DFT results

compound & space group & case & theory & remark & result & experiment \\
\hline
corundum vanadium sesquioxide & R$\bar{3}$c, rhombohedral & - & HSE06 & doubtful: it relaxed to a cell whose proportions differ from the given one's by over 8% & calculated E$_g$ 1.10 eV & V2O3 (monoclinic, antiferromagnetic insulator, C2/c): band gap = 0.75 eV (single crystal, optical conductivity) \\
BaPbS2 & Pm & - & PET-OMAD-S (machine-learned potential) & - & K$_0$ 37 GPa & - \\
AuBaSiGe$_2$ & I4mm, tetragonal & - & PBEsol & - & ρ(300 K) 17.3 μΩ cm & - \\
SnHgSr & P6$_3$mc, hexagonal & -2% uniaxial strain parallel to [0001] & BEEF-vdW & - & calculated E$_g$ 0.00 eV & - \\